We ran HSE06 on the (11-20) facet of hexagonal La₂RhAs₂ (lanthanum rhodium arsenide) (No. 194) (thickness t = 6.4 Å) and found that its calculated bandgap is 0.00 eV. When hexagonal Cr-Pt compound CrPt₅ (No. 189) is calculated with PBEsol, the calculated bandgap is 0.00 eV. When rhombohedral Mn-Fe-Co compound Mn₃Fe₂Co₂(11-20) (No. 160) (thickness t = 3.6 Å) is calculated with HSE06, the calculated bandgap is 0.00 eV. When tetragonal dimanganese boride(100) (No. 140) (thickness t = 5.0 Å) is calculated with PBEsol, the calculated bandgap is 0.00 eV. When bulk Mn2B (phase not stated) is measured, the band gap is 0 eV (a metal, no gap). We ran DD-r2SCANH on tetragonal MoKCs₂BrCl₅ (No. 107) and found that its calculated bandgap is 5.73 eV. We ran HSE12s on a (001) film of RhPtPd4 (about 13 Å thick (on the ordered crystal's own axes), with Ag for the outermost Pd) and found that its calculated bandgap is 0.00 eV. We ran HISS on orthorhombic Ag₂TeS₂Se(010) (No. 36) (thickness t = 4.2 Å) and found that its calculated bandgap is 2.35 eV. We ran HSE12s+SOC on a (110) film of TiMo2 (about 11 Å thick, with Ta for the outermost Ti) and found that its calculated bandgap is 0.00 eV. We ran HSE06 on the (010) facet of orthorhombic BaAg₂VS₄ (barium silver vanadium sulfide) (No. 23) (thickness t = 10.5 Å) (remark: doubtful: the run may have ended in a false, metastable or unconverged electronic or spin state) and found that its calculated bandgap is 0.00 eV. When tetragonal sodium tetrathioantimonate is calculated with HSE06, the calculated bandgap is 3.17 eV. We ran HSE06 on a film, in (110) orientation, of Y-Ru-Cu compound Y₅RuCu₄ (ca. 7 Å thick) and found that its calculated bandgap is 0.00 eV. We ran r2SCAN+D3(BJ)-ATM+SOC on a sheet of Mo4S5Se2Te (Pm) (3 layers) and found that its calculated bandgap is 0.41 eV. We ran HSE12s on a (100) film of Ag4Al3 (about 11 Å thick ({211} on the underlying cubic axes), with Li for the outermost Ag) and found that its calculated bandgap is 0.00 eV. We ran HSE06 on monoclinic Hf₂Sn₂PtSe₁₀ (hafnium tin platinum selenide) (No. 8) and found that its calculated bandgap is 1.34 eV. We ran HSE06 on a film, in (0001) orientation, of Ca-Pt-Pd compound Ca₄Pt₂Pd (approximately 8 Å thick, indexed in the ordered unit cell, with Mg on the outermost Ca sites) and found that its calculated bandgap is 0.00 eV. We ran PBEsol on orthorhombic Mg-Pd-Sn compound Mg₈Pd₂Sn₃(100) (No. 65) (thickness t = 8.7 Å) and found that its calculated bandgap is 0.00 eV. When monoclinic In-Sn-Bi compound InSn₃Bi(010) (No. 11) (thickness t = 8.0 Å) is calculated with PBEsol+D3(BJ), the calculated bandgap is 0.00 eV. We ran optB88-vdW on tetragonal Ir₂NiO₆ (iridium nickel oxide) (No. 136) and found that its calculated bandgap is 0.00 eV. When tetragonal Ag-Cu-Al compound Ag₃CuAl₂(110) (No. 99) (thickness t = 8.6 Å) is calculated with HSE06, the calculated bandgap is 0.00 eV. When monoclinic Be₂Si₂As₃P (No. 5) is calculated with HSE06, the calculated bandgap is 1.58 eV. When orthorhombic V-Cu-Ru compound VCu₇Ru (No. 44) is calculated with r2SCAN, the calculated bandgap is 0.00 eV. When the (110) surface of Rb2AcOsO6 (Fm-3m) (9.2 Å film) is calculated with HSE06, the calculated bandgap is 0.00 eV. We ran HSE06 on cubic Ti-In compound Ti₃In(110) (No. 225) (thickness t = 6.9 Å) and found that its calculated bandgap is 0.00 eV. When the (100) facet of tetragonal RbNaO (rubidium sodium oxide) (No. 129) (thickness t = 8.1 Å) is calculated with PBEsol, the calculated bandgap is 0.69 eV. When cubic CoNiZnGe (cobalt nickel zinc germanide) (No. 216) is calculated with r2SCAN+rVV10, the calculated bandgap is 0.00 eV. We ran TASK on the (110) facet of orthorhombic BeZnS₂ (beryllium zinc sulfide) (No. 31) (thickness t = 9.7 Å) and found that its calculated bandgap is 3.24 eV. When the (110) surface of Ti3Ru2 (P4/mmm) (6.5 Å film) is calculated with vdW-DF-cx, the calculated bandgap is 0.00 eV. When trigonal barium hydride nitride (No. 164) is calculated with WC, the calculated bandgap is 1.43 eV. When the (100) surface of BaNb2O6 (Pbam) (6.1 Å film) is calculated with HSEsol, the calculated bandgap is 3.80 eV. In experiments on bulk BaNb2O6 (C2221), the band gap is 3.77 eV (powder, diffuse reflectance). When the (010) surface of Cd5SSeTe3 (Cm) (4.4 Å film) is calculated with HSE06, the calculated bandgap is 2.82 eV. We ran HSE06 on the (11-20) facet of rhombohedral W₄C₃ (tungsten carbide) (No. 166) (thickness t = 4.5 Å) and found that its calculated bandgap is 0.00 eV. When orthorhombic Sc-Mn-Rh compound Sc₂MnRh₃(010) (No. 65) (thickness t = 13.1 Å) is calculated with r2SCAN, the calculated bandgap is 0.00 eV.